Simulation summary

We ran r2SCAN meta-GGA on Hf3Ir3B2As (P-6, No. 174) and found that its shear modulus of elasticity is 103 GPa and its E-modulus is 269 GPa.
We ran r2SCAN meta-GGA on K2Ti2O5 (C2/m) and found that its net spin moment is 0.00 μB/atom.
We ran r2SCAN meta-GGA on TiTc2Ge (Fm-3m, No. 225) and found that its calculated E_g is 0.00 eV.
When Hf3Mn2Si3 (P63/mcm) is calculated with r2SCAN meta-GGA, the largest atom-resolved magnetic moment is 3.20 μB, the J_s is 0.00 T, the spin polarization ratio at the Fermi energy (absolute value) is 0.0 % and the E(lowest non-FM order) − E(FM) is -18.9 meV per magnetic atom.
When CsTi2F9 (Imma, No. 74) is calculated with r2SCAN meta-GGA, the net spin moment is 0.00 μB/atom.
When BaFeOSI (C2/m) is calculated with r2SCAN meta-GGA, the calculated E_g is 1.70 eV.
We ran r2SCAN meta-GGA on AcMnGe (P4/nmm) and found that its density ρ is 7.80 g/cm3, its E_hull (compound itself excluded from the hull) is 11 meV/atom, its crystal binding energy relative to isolated atoms is 4.14 eV/atom and its N(E_F) is 0.18 per eV per atom.
When Li2RhF6 (P42/mnm, No. 136) is calculated with r2SCAN meta-GGA, the energy required to liberate one F2 molecule is 3.45 eV per molecule and the mass loss as F2 in the first decomposition step is 8.2 %.
When AgBi3S5 (P63/mcm, No. 193) is calculated with r2SCAN+D4, the net spin moment is 0.00 μB/atom.
When BaSmCuS3 (Cmcm, No. 63) is calculated with DFT (PBE) (remark: 4f moments left out), the net spin moment is 0.00 μB/atom.
Experimentally, Mn2P2O7 (C2/m) has a volume of 11.45 Å³/atom (diffraction). We ran r2SCAN+rVV10 on thortveitite-type Mn2P2O7 (C2/m) and found that its volume per atom is 11.3 Å³/atom.
When Ge2RuI6 (C2/m, No. 12) is calculated with r2SCAN+rVV10, the volume per atom is 33.5 Å³/atom.
We ran vdW-DF-cx on SmO(OH) (P63mc, No. 186) and found that its E_f is -2.52 eV/atom.
When LiHS (C2) (start: r²SCAN) is calculated with GW (G0W0@r2SCAN), the calculated E_g is 6.57 eV.
We ran r2SCAN0 on ordered NaBr0.25Cl0.75 (Pm-3m, No. 221) and found that its E_f is -2.05 eV/atom.
When GdCu2I5 (C2, No. 5) is calculated with r2SCAN meta-GGA, the volume per atom is 35.6 Å³/atom.
We ran r2SCAN meta-GGA on RbNi3Pt2Al4 (R-3m, No. 166) and found that its incompressibility is 72 GPa.
When antiperovskite Sc3InN (Pm-3m) is calculated with r2SCAN meta-GGA, the shear modulus of elasticity is 89.2 GPa and the E-modulus is 212 GPa.
When La3AsO6 (P1, No. 1) is calculated with r2SCAN meta-GGA, the E_f is -3.10 eV/atom.
When Li3PdGe (P63mc, No. 186) is calculated with PET-MAD, harmonic (on a structure that the potential relaxed and DFT didn't), the wavenumber of the lowest-lying q = 0 optical phonon computed with an ML potential (negative for an unstable mode) is 27 cm-1, the maximum phonon frequency at Γ from a machine-learned interatomic potential (no NAC) is 480 cm-1, the lowest vibrational wavenumber among modes that double the unit cell (machine-learned force field, negative when imaginary) is 17 cm-1, the imaginary soft-mode frequency from an ML potential (most negative value, 0 if none) is 0 cm-1, the phonon ω_max (MLIP) is 489 cm-1 and the MLIP-predicted mean phonon wavenumber is 235 cm-1.
We ran r2SCAN+U+rVV10 on MnTcBr6 (Imm2, No. 44) and found that its net spin moment is 0.00 μB/atom.
When U4Ru6Ir7 (C2/m, No. 12) is calculated with r2SCAN meta-GGA, the E_f is -0.39 eV/atom.
When LiAuF6 (R-3, No. 148) is calculated with r2SCAN meta-GGA, the fraction of the positive thermal expansion cancelled by negative-Grüneisen phonons at 300 K (r2SCAN) is 0.0 %.
When TlCl (Pm-3m) is measured, the volume is 29.68 Å³/atom (diffraction). When TlCl (Fm-3m) is calculated with DFT (PBE), the volume per atom is 34.8 Å³/atom.
We ran r2SCAN+rVV10 on AgBiI4 (P2/m, No. 10) and found that its density ρ is 6.09 g/cm3, its E_hull (compound itself excluded from the hull) is 13 meV/atom and its crystal binding energy relative to isolated atoms is 2.34 eV/atom.
As measured, AlSb (F-43m) has a formation enthalpy of -50.2 kJ/mol, or -0.26 eV/atom (cubic, 298 K). When zinc-blende AlSb is calculated with r2SCAN+rVV10, the E_f is -0.24 eV/atom.
When CaIrSb (P-62m) is calculated with r2SCAN meta-GGA, the E_f is -0.69 eV/atom.
We ran r2SCAN+rVV10 on NaGeBr3 (Cmcm, No. 63) and found that its density ρ is 4.13 g/cm3, its E_hull (compound itself excluded from the hull) is 27 meV/atom and its crystal binding energy relative to isolated atoms is 2.96 eV/atom.
When LiBO2 (P21/c, No. 14) is calculated with r2SCAN+rVV10, the incompressibility is 63 GPa.
When SrGdVO4 (I4mm) is calculated with r2SCAN meta-GGA, the E_f is -3.16 eV/atom.
When TlCuMn2Te4 (Cmcm) is calculated with r2SCAN+rVV10, the volume per atom is 26.1 Å³/atom.
We ran r2SCAN+rVV10 on La10Te9 (P4/m, No. 83) and found that its volume per atom is 34.9 Å³/atom.